DFT results

When BaHo3Ir3 (space group P4/nmm) is calculated with DFT-r2SCAN, the formation energy is -0.78 eV per atom.

When PbSi₂O₅ (space group Pmn2₁) is calculated with DFT-r2SCAN, the volume is 14.7 Å³ per atom.

When SiHCl₃ at 300 °C is calculated with B3LYP-D3(BJ), the saddle energy on oxide is 0.58 eV and the reaction energy on oxide is -0.51 eV.

When the AlIn₃As₄-on-AlGaAsSb stack (AlGaAsSb strain +0.7%, cation-first sequence) is calculated with our DFT code (PBE) (remark: positive if it keeps its carrier in the second material), the valence band offset is 0.352 eV and the conduction band offset is -0.331 eV.

When Cs₃Cu₄Se₄ (space group P2/m) is calculated with DFT-PBE, the volume is 29.9 Å³ per atom.

When a MgRh₆As₄(20-21) slab (space group P-6m2) is calculated with learned potential, on a structure that it relaxed and DFT didn't, the adsorption energy of N by a learned potential, which relaxed the structure is 0.45 eV, the adsorption energy of O by a learned potential, which relaxed the structure is 0.14 eV and the adsorption energy of N less that of O by a learned potential, which relaxed the structure is 0.32 eV.

When a BaPd₂As₂(001) slab (space group I4/mmm) is calculated with DFT-r2SCAN, the surface energy is 0.90 J/m².

When Na4O(SO4) (space group I-4) is calculated with G0W0 with spin-orbit coupling, the calculated band gap is 4.34 eV.

We ran the study of a defect (r²SCAN, against HSE06's band edges) on hydrogen in an interstitial position in ZnRh₂Se₄ (space group Fd-3m) and found that its defect's formation energy in mid-gap, under the growth that favours it is 1.70 eV.

We ran VASP (PBEsol) on ZnTe, doped with 10^16.9 cm⁻³ Li, grown at 650 °C with anion share 1 and found that its log10 of the holes per cm³ is 18.63, its acceptor level is 0.0447 eV, its log10 of the compensating charge per cm³ is 12.66 and its supersaturation is -0.869 eV.

We ran r²SCAN+U on Sr₂CoFeO₆ (space group P4/mmm) and found that its largest atomic moment is 3.55 μB, its magnetisation is 0.00 T, its size of the spin polarisation at Fermi level is 0.0 % and its lead of parallel spins over the best other order is -4 meV per magnetic atom. When SrFe0.5Co0.5O3 (alloy, Pm-3m) is measured, the saturation moment per atom is 0.6 μB.

We ran DFT-r2SCAN on SrP₂N₄ (space group P2₁) and found that its formation energy is -1.02 eV per atom.

When Li₃CdTaO₅ (space group P-1) is calculated with r²SCAN+rVV10, the volume is 10.4 Å³ per atom.

When the L1_2-type compound Pd₃Au at a richness in gold of 1 is calculated with our DFT code (PBE, five facets), the share of {100} facets is 18.5 %, the share of the leading facets is 81.5 %, the spread of the work function is 10 meV and the mean surface stress is 0.417 N/m.

When GaP (dopant: Mg, doping density: 10^17/cm³, growth: 700 °C at anion share 0.7) is calculated with VASP (PBEsol with hybrid band edges), the log10 of the holes per cm³ is 16.98, the log10 of the compensating charge per cm³ is 14.68, the log10 of the solubility per cm³ is 17.26 and the supersaturation is -0.0998 eV.

When a GeSi region 1.5 µm thick with a doping level of 1 × 10¹⁵ cm⁻³ is calculated with band-to-band tunnelling in the simulated diode, from HSE06-matched PBE bands (remark: an upper limit), the log10 of the tunnelling current at breakdown is -20 A/cm².

When the (0001) surface of Ru5Ir3B4 (space group P-6m2) is calculated with RPBE, the adsorption energy of N by RPBE is -0.24 eV, the adsorption energy of O by RPBE is 0.58 eV and the adsorption energy of N less that of O by RPBE is -0.82 eV.

When Cs₂Mg₂(SO₄)₃ (space group P3) is calculated with DD-r²SCANH with spin-orbit coupling, the excess of the least direct gap over the band gap by DD-r2SCANH is 0.01 eV.

When NpGa₂Si (space group Cmcm) is calculated with DFT-r2SCAN, the energy above competing phases is 33 meV/atom and the states at Fermi level is 0.39 per eV per atom.

We ran r²SCAN+rVV10 on Pt₃Pb₂ (space group P-3m1) and found that its volume is 20.8 Å³ per atom.

We ran our DFT code (r²SCAN) on aluminum-doped 4H-SiC with a doping concentration of 10^18.3 cm⁻³, grown at 1350 °C, an anion share of 1 and a hydrogen pressure of 10^−1 bar (remark: hydrogen from H2 or its compound with the anion, whichever gives it the lower chemical potential) and found that its log10 of the holes per cm³ is 17.67, its acceptor level is 0.160 eV, its log10 of the solubility per cm³ is 19.67 and its supersaturation is -0.840 eV.

We ran VASP (PBEsol) on AlN grown in a hydrogen ambient (10^0 bar, 900 °C, anion share 1) with Mg at a doping level of 10^16 cm⁻³ and given a post-growth anneal at 850 °C (remark: hydrogen from H2 or its compound with the anion, whichever gives it the lower chemical potential) and found that its acceptor level is 0.253 eV.

We ran DFT-r2SCAN on a neutral missing magnesium atom in MgAlBO₄ (space group Pnma) and found that its change of the net moment by a vacancy is 2 μB.

We ran DFT-r2SCAN on a Nb₃Os₂CuSn₃(010) slab (space group Cc) and found that its work function is 4.42 eV.

We ran LDA against the same structure on AlPO4 (space group Cmcm) (compare: structure) and found that its energy in LDA above the lower structure in its try's report is 2 meV per atom.

We ran DFT-r2SCAN on Fe₂TlP₂ (space group I4/mmm) and found that its formation energy is -0.18 eV per atom.

We ran our DFT code (PBE) on a Σ5(310) Ni boundary containing Cl solute and found that its boundary energy is -0.261 J/m², its segregation energy is -1.88 eV per solute, its embrittling potency is 2.85 eV per solute and its segregation energy of the least bound solute is -1.88 eV.

When γ′-Ni3Al (space group Pm-3m) is calculated with DFT-PBEsol, the formation energy is -0.44 eV per atom. As measured, it has a formation enthalpy of -153 kJ/mol, or -0.397 eV/atom (298 K, Knudsen effusion mass spectrometry).

We ran r²SCAN+rVV10 on Cs₂ZrI₆ (space group Fm-3m) and found that its formation energy is -1.47 eV per atom.

We ran DFT-r2SCAN on Mg(IO₃)₂ (space group P2₁) and found that its hole self-trapping energy is 0.53 eV and its depth of the self-trapped hole's level is 1.79 eV.

When PbBi₂O₆ (space group P312) is calculated with r²SCAN+rVV10, the calculated band gap is 1.06 eV. As measured, PbBi2O6 (PbSb2O6 type, P-31m) has an optical gap of 1.92 eV (diffuse reflectance).

We ran r²SCAN+rVV10 on AcPtSn (space group P2₁/c) and found that its net magnetic moment is 0.00 μB per atom.